DFT results

When the zirconium iron silicide ZrFe6Si6 in Cmmm, #65 (under uniaxial strain of +2.25% in the [1-100] direction, other dimensions fixed) is calculated with DFT (PBEsol) (remark: doubtful), the total magnetic moment per atom is 0.0 μB per atom.

We ran DFT (r2SCAN) on Al2PAs in Pmn21, #31 and found that its compression modulus is 83 GPa.

We ran DFT (PBEsol) on AgCuAl2 intermetallic in P-6m2, #187 ((0001) biaxial strain, ε = -1%) (remark: doubtful) and found that its E_strained − E_unstrained is 2.059 meV/atom.

We ran PET-OMat-S (machine-learned potential) on GeSi7 in R3, #146 ((0001) biaxial strain, ε = +0.8%) and found that its V/N is 19 Å3/atom.

When Ti2SSe3 in P3m1, #156 is calculated with r2SCAN+rVV10, the computed VBM–CBM gap is 0.0 eV.

We ran vdW-DF-C09 on Rb2PbSnIBr5 in Pmmm, #47 and found that its hole conductivity effective mass (directional harmonic mean) is 0.077 m_0.

When the sodium niobium oxide NaNbO3 in R3c, #161 is calculated with DFT (PBE), the V/N is 12 Å3/atom. As measured, NaNbO3 (R3c) has a volume of 11.93 Å³/atom (84 K, diffraction).

We ran LDA+SOC on niggliite (PtSn) (+2% uniaxial deformation along [11-20]) and found that its V/N is 20 Å3/atom. As measured, unstrained PtSn (P63/mmc) has a volume of 19.91 Å³/atom (diffraction).

We ran hybrid DFT (HSE06) on the lanthanum lutetium aluminum oxide LaLuAl2O6 in Pmma, #51 (Pmma ordered phase, 67% dissimilar pairs) and found that its computed VBM–CBM gap is 5.8 eV.

We ran DFT (PBE) on Fe2IrNi5 intermetallic in I4/mmm, #139 and found that its total magnetic moment per atom is 1.2 μB per atom.

We ran DFT (PBE) on the yttrium aluminum nitride YAlN2 in R-3m, #166 and found that its second-order elastic constant C13 is 86.56 GPa, its second-order elastic constant C33 is 403.9 GPa and its second-order elastic constant C44 is 97.82 GPa.

When Hf2VCN2 in Imm2 (-1.5% biaxial strain in the (010) plane) is calculated with DFT (PBEsol) (remark: not the ground state; doubtful), the density of states N(E) averaged over approximately EF ± 0.2 eV is 0.477 states/eV per atom, the E_strained − E_unstrained is 10.15 meV/atom and the average in-plane normal stress (+ tensile, − compressive) is -10.12 GPa.

We ran revPBE on Ag3Cu3Sn2 intermetallic in Pm, #6 ((001) biaxial strain, ε = +3%) and found that its V/N is 18 Å3/atom.

When a nanosheet of SnGeSSe is calculated with AM05, the computed minimum direct band gap is 1.263 eV.

We ran DFT (PBEsol) on Rb2NbCl6 in Fm-3m and found that its ΔEf is -1.7 eV atom⁻¹. When it is measured, the formation enthalpy is -1619 kJ/mol.

We ran DFT (PBEsol) on Ti2Rh5Co2Al5 intermetallic in P4mm, #99 and found that its ΔEf is -0.9 eV atom⁻¹.

When HfNbRu2Mo4 intermetallic in P4/mmm, #123 is calculated with DFT (r2SCAN), the D_calc is 11.21 g/cm³, the nearest-neighbor distance averaged over all atoms is 2.734 Å, the unit-cell edge length a is 4.476 Å, the c is 6.336 Å and the ⟨dNN⟩ (Ru site, 8-fold coordination) is 2.742 Å.

When the titanium molybdenum nitride Ti3MoN2 in C2221, #20 is calculated with PET-OMat-S (machine-learned potential), the ω_max(Γ) of the simulation cell is 627.1 cm-1 and the ΔE vs. Imm2 order is -5.947 meV/atom.

We ran DFT-LDA on Ge2SeTe in Cm, #8 ((010) biaxial strain, ε = -1%) and found that its hole conductivity effective mass (directional harmonic mean) is 0.087 m_0, its E_strained − E_unstrained is 1.588 meV/atom and its average in-plane normal stress (+ tensile, − compressive) is -1.131 GPa.

When a nanosheet of molybdenum sulfide MoS2 (at the lattice parameters of TaS2) is calculated with DFT (r2SCAN), the ionization potential is 5.8 eV.

When Ta2Rh intermetallic in I4/mcm, #140 is calculated with PET-OMAD-S (machine-learned potential), the second-order elastic constant C44 is 58.61 GPa, the Poisson's ratio (Voigt–Reuss–Hill average) is 0.385, the longitudinal wave velocity of the polycrystalline aggregate is 4.343 km/s, the speed of sound (shear waves, polycrystal) is 1.880 km/s and the Debye characteristic temperature from elastic data is 247.6 K.

When the strontium titanium iron oxide Sr2TiFeO6 in Fm-3m, #225 is calculated with DFT (r2SCAN), the compression modulus is 179 GPa.

We ran rSCAN on a nanosheet of Bi2InSbTe6 (under an in-plane biaxial strain of +1%) (remark: doubtful) and found that its ionization potential is 5.4 eV.

We ran SevenNet-0 (machine-learned potential) on Mg3Na2P2S in P4/mmm, #123 ((001) biaxial strain, ε = -0.8%) (remark: without LO-TO splitting) and found that its ω_max(Γ) is 372 cm-1.

We ran MACE-MPA-0 (machine-learned potential) on Ti2CSi in Pmm2 (+2.4% biaxial strain in the (001) plane, other dimensions held) and found that its E_strained − E_unstrained is 12.91 meV/atom and its average in-plane normal stress (+ tensile, − compressive) is 6.090 GPa.

We ran LAK on Cd3HgZn2S6 in Cm and found that its electron effective mass m* is 0.18 m_0.

When a sheet of HfVS4 is calculated with PET-OMat-S (machine-learned potential), the ΔEf is -1.2 eV atom⁻¹.

We ran DFT (PBEsol) on Sc5InN6 in C2/m and found that its computed VBM–CBM gap is 0.5 eV.

We ran HSE06@PBE on the hafnium molybdenum oxide HfMoO5 in Pmn21, #31 (6 GPa) and found that its computed VBM–CBM gap is 2.3 eV.

When the ruthenium cobalt silicide RuCo3Si4 in R3, #146 ((0001) biaxial strain, ε = +1.5%) is calculated with DFT (r2SCAN), the density of states N(E) averaged over approximately EF ± 0.2 eV is 0.499 states/eV per atom, the near-EF spin polarization is -44.06 % and the largest atomic spin magnetic moment is 0.767 Bohr magnetons.

When Ni3Pd intermetallic in Cmmm, #65 is calculated with DFT (PBE), the computed VBM–CBM gap is 0.0 eV.

When the sodium cesium selenide NaCsSe in P4/nmm, #129 is calculated with DFT (PBEsol), the computed VBM–CBM gap is 1.3 eV.